Task: estimate the r2SCAN+D3(BJ) result for B-site Ge in AlGaBN$_{3}$ (space group No. 4) (1 in every 6 substituted).
Answer: total spin moment m$_{s}$ of the cell 1 Bohr magnetons and largest local magnetic moment (spin contribution) 0.144 Bohr magnetons

Q: What does r²SCAN give for Se-site I (site 2 of 2) in In$_{2}$ZnS$_{2}$Se$_{2}$ (space group No. 1) (1 in every 10 substituted)?
A: The substitutional energy is 1.51 eV.

Task: estimate the LDA result for ordered TaW$_{0.5}$Mo$_{0.5}$S$_{4}$ (space group No. 187) (remark: doubtful: it includes the strain energy of another functional's geometry).
Answer: ΔE$_{f}$ -1.13 eV per atom

Q: What does PBEsol give for Rb2LiRhBr6 (space group P-3m1)?
A: The conduction-band effective mass is 0.99 mₑ.

Task: estimate the SOGGA11 result for Sb-site Bi in NiBa$_{3}$Sb$_{2}$O$_{9}$ (space group No. 164) (1 in every 4 substituted).
Answer: total spin moment m$_{s}$ of the cell 2 Bohr magnetons and largest local magnetic moment (spin contribution) 1.595 Bohr magnetons

Experimentally, MgMoO4 (C2/m) has an optical gap of 4.97 eV (the energy at which the edge's Urbach tails converge, from 100 to 500 K, by optical absorption, on a single crystal).
Task: estimate the HSE06 result for wolframite-type MgMoO4 (space group P2/c).
Answer: calculated E$_{g}$ 3.93 eV

When Si (Fd-3m) is measured, a = 5.431 Å (diamond, 298 K) and the density is 2.33 g/cm³ (diamond type).
Task: estimate the HSE06 result for Si-I.
Answer: lattice parameter a 5.440 Å, mass density 2.318 g/cm³, average nearest-neighbor distance 2.355 Å and d$_{min}$ (non-H atoms only) 2.355 Å

Task: estimate the r²SCAN result for Ga-site Cd in ZrNbGa intermetallic (space group No. 139) (1 in every 10 substituted).
Answer: substitutional energy 1.96 eV

Task: estimate the r²SCAN result for a neutral vacant Sc site in ScPt$_{4}$Al$_{3}$ intermetallic (space group No. 166) (vs. pure elements, 32 atoms/cell).
Answer: ΔE$_{f}$ 4.10 eV

Q: What does r²SCAN give for ordered Pd$_{5}$Se$_{0.5}$S$_{0.5}$ (space group No. 2)?
A: The K$_{0}$ is 155 GPa.

Q: What does HSE12 give for the (110) facet of In$_{6}$HgTe$_{4}$ (indium mercury telluride) (space group No. 2) (4.0 Å thick layer)?
A: The calculated E$_{g}$ is 0.99 eV.

Q: What does r2SCAN+D4 give for a neutral vacant P site (site 1 of 4) in Ga$_{4}$BNP$_{4}$ (space group No. 8) (30 atoms/cell)?
A: The total spin moment m$_{s}$ of the cell is 1 Bohr magnetons and the largest local magnetic moment (spin contribution) is 0.173 Bohr magnetons.

Q: What does BEEF-vdW give for TiAu$_{4}$Zn$_{3}$ intermetallic (space group No. 65)?
A: The density of states N(E) averaged over approximately E$_{F}$ ± 0.4 eV is 0.516 states/eV per atom.

Task: estimate the TM result for the (010) facet of Nb$_{5}$V intermetallic (space group No. 12) (6.8 Å thick layer) (remark: doubtful: it includes the strain energy of another functional's geometry).
Answer: surface energy σ 2.45 J m-2

Q: What does PBEsol give for SnGeSe2Te2 (space group P1)?
A: The optical transition energy (median) is 2.973 eV.

Q: What does HSEsol give for the (010) surface of Y2ScAlN4 (space group C2/m) (6.5 Å film) (remark: doubtful: the cells may differ in a second way, such as a distortion that only some of them made, so their differences needn't come from the stated change)?
A: The calculated E$_{g}$ (direct) is 1.871 eV.